Calculated properties

compound	symmetry	system	experiment	functional	remark	result
monoclinic Ca16AuSi7O32	Cm	-	-	r2SCAN	-	density 3.29 g cm⁻³; ΔE vs. competing phases 54 meV atom⁻¹; atomization energy per atom 5.97 eV/atom
Hf5TaC4	C2/m	dilute F solute	-	r2SCAN	-	solution energy of F on the C site -3.96 eV; solution energy of F on the C site at saturation 1.09 eV; misfit volume of substitutional fluorine on the carbon sublattice 3.4 Å^3
orthorhombic CsYZnTe3	Cmcm	-	density 5.229 g/cm³ (orthorhombic, 153 K, calculated from X-ray cell)	r2SCAN+rVV10	-	density 5.21 g cm⁻³; ΔE vs. competing phases -20 meV atom⁻¹; atomization energy per atom 3.70 eV/atom
NaNi2Se2	P-3m1	no spin	-	r2SCAN	-	density 5.54 g cm⁻³; atomization energy per atom 3.63 eV/atom; total DOS at the Fermi energy 0.555 per eV per atom
Zr4N5	C2/m	(201) surface, slab: large	-	r2SCAN	-	r2SCAN E_ad(OH) -1.68 eV
ThFe2Al	Pmma	-	-	r2SCAN	-	average volume per atom 18.2 Å³ per atom
orthorhombic Li3BS3	Pnma	-	-	r2SCAN	-	ΔE_f -1.18 eV/atom
parakeldyshite (Na2ZrSi2O7)	-	-	density 3.39 g/cm³ (parakeldyshite, measured specific gravity)	r2SCAN	-	density 3.40 g cm⁻³; ΔE vs. competing phases -8 meV atom⁻¹; atomization energy per atom 6.09 eV/atom
beta-FeSe	P4/nmm	-	-	r2SCAN+rVV10	-	exfoliation energy per unit area without the van der Waals term 4.8 meV/Å^2
tetragonal Cd4Zn11TiSe16	I-42m	-	-	r2SCAN	the magnetic order is undecided	magnetic moment 0.06 Bohr magnetons per atom
wurtzite-stannite Cu2ZnGeS4	Pmn21	-	smallest direct gap 2.38 eV (300 K, electrolyte electroreflectance), band gap 2.02 eV (wurtz-stannite, 300 K, indirect, average or recommended value), density 4.37 g/cm³ (orthorhombic)	HSE06	-	calculated min. direct gap 1.83 eV; bandgap calculated with spin–orbit coupling (SOC) 1.83 eV; density 4.31 g cm⁻³; ΔE vs. competing phases -14 meV atom⁻¹
triclinic Mg15Zn9Se16S8	P1	without spin polarization	-	r2SCANh	-	ΔE_f -1.32 eV/atom
(01-2) triclinic Mg16Sn8Ge8BiP31 surface	P1	-	-	r2SCAN	may be polar	surface energy per unit area 0.86 J m⁻²
tetragonal HfAu2	I4/mmm	-	-	r2SCAN	the magnetic order is undecided	max. atomic moment 0.09 μB; μ_0M_s 0.04 T; spin polarization ratio at the Fermi energy (absolute value) 27 %
orthorhombic Cd3Zn2TeSe4	Imm2	-	-	r2SCAN	-	average volume per atom 27.3 Å³ per atom
orthorhombic MgSnAsP	I212121	-	-	HSE06+D3	-	calculated min. direct gap 1.91 eV; bandgap calculated with spin–orbit coupling (SOC) 1.85 eV; density 4.11 g cm⁻³; ΔE vs. competing phases 40 meV atom⁻¹
Ag2MgGeO4	I-4	-	-	HSE06 with spin-orbit coupling where it matters, at 300 K	-	HSE06 electron DOS mass 0.34 m_0
Y3Sc2Ga3O12	Ia-3d	-	-	an estimate of Ce³⁺'s light (r2SCAN+U ΔSCF and a learned potential's force constants)	-	estimated Ce³⁺ Stokes shift 0.32 eV; estimated FWHM of each of the two Ce³⁺ emission bands at room temperature 243 meV
orthorhombic BaSnS3	P212121	-	-	derived from HSE06, and from the study of self-trapping (r2SCAN, with the carrier's self-interaction removed), with any spin-orbit correction	-	calculated energy gap, corrected for any spin-orbit coupling, minus the depth of the self-trapped hole (STH) state measured from the VBM 2.04 eV
(0001) trigonal Li2SnTeO6 surface	P-31c	-	-	r2SCAN	-	electron affinity (semilocal DFT) 3.55 eV; semilocal IP 7.02 eV
monoclinic Bi7O5F11	C2	-	-	r2SCAN, with faces that a learned potential relaxed and DFT didn't	-	formation energy of a 5 nm nanoparticle from MLIP-relaxed slabs (no DFT relaxation) -2.133 eV/atom
Ga2SiSe	Pna21	-	-	r2SCAN	-	density 4.42 g cm⁻³; ΔE vs. competing phases 49 meV atom⁻¹; atomization energy per atom 3.52 eV/atom
hexagonal Zn2GaO2N	P63mc	-	-	HSE06	-	magnetic moment 0.00 Bohr magnetons per atom
orthorhombic TmRuZn	Imma	-	-	r2SCAN	4f moments left out	magnetic moment 0.16 Bohr magnetons per atom
cubic TiV2O4	Fd-3m	start: r²SCAN	-	G0W0 from r2SCAN	-	G0W0 quasiparticle band gap (r2SCAN starting point) 1.38 eV; spin-conserving E_g^dir (G0W0/r²SCAN) 1.44 eV; splitting between majority- and minority-spin conduction band minima in r²SCAN-based G0W0 0.00 eV; energy separation between the spin-up and spin-down valence band maxima in single-shot GW starting from r2SCAN 0.00 eV
triclinic DyCuW2O8	P-1	-	-	r2SCAN	-	density 7.79 g cm⁻³; ΔE vs. competing phases 22 meV atom⁻¹
Cd2OTe	I-42d	-	-	HSEsol	-	average volume per atom 23.0 Å³ per atom
cubic SrBrCl	F-43m	-	-	r2SCAN	-	ΔE_f -2.62 eV/atom
hexagonal CdS	-	-	-	r2SCAN+rVV10	-	magnetic moment 0.00 Bohr magnetons per atom
orthorhombic TaNb4C5	Immm	neutral point defect Va_C, C-rich conditions	-	r2SCAN	-	E_form 0.10 eV
periclase (MgO)	-	(100) surface plane, on: anion	-	r2SCAN	-	ΔE_H* (anion site) 2.12 eV
orthorhombic Ge4Se3S	Pmn21	point defect Ag_Ge	-	the study of a defect (r2SCAN, against HSE06's band edges)	-	energy of formation of the defect with the Fermi energy at the gap centre, in the growth limit that favours it -0.41 eV